First-principles data

pyrite-type silicon diphosphide / optB88-vdW / calculated band gap: 0.00 eV [expt.: SiP2 (Pnma): optical gap 2.06 eV (5.5 K, A-exciton photoluminescence)]